Simulation summary

Ga$_2$STe [No. 186] by rev-vdW-DF2 -> hole mass (harmonic mean over directions) 0.382 m_e
2H-CuAlO2 [P63/mmc] by DFT-r2SCAN (remark: doubtful) -> hole mass (harmonic mean over directions) 4.988 m_e; vs experiment: CuAlO2 (delafossite 3R, R-3m): hole mass = 0.9 m_e (single crystal, in the basal plane, 300 K, ARPES)